First-principles data

With MEAM (force field), we obtain for 4H-carborundum a mean atomic volume of 10 Å^3/atom. When SiC (R3m) is measured, the volume is 10.33 Å³/atom (diffraction).
Calculations on Cd4HgSe2Te3 in R3m with hybrid DFT (HSE06) yield a mean atomic volume of 33 Å^3/atom.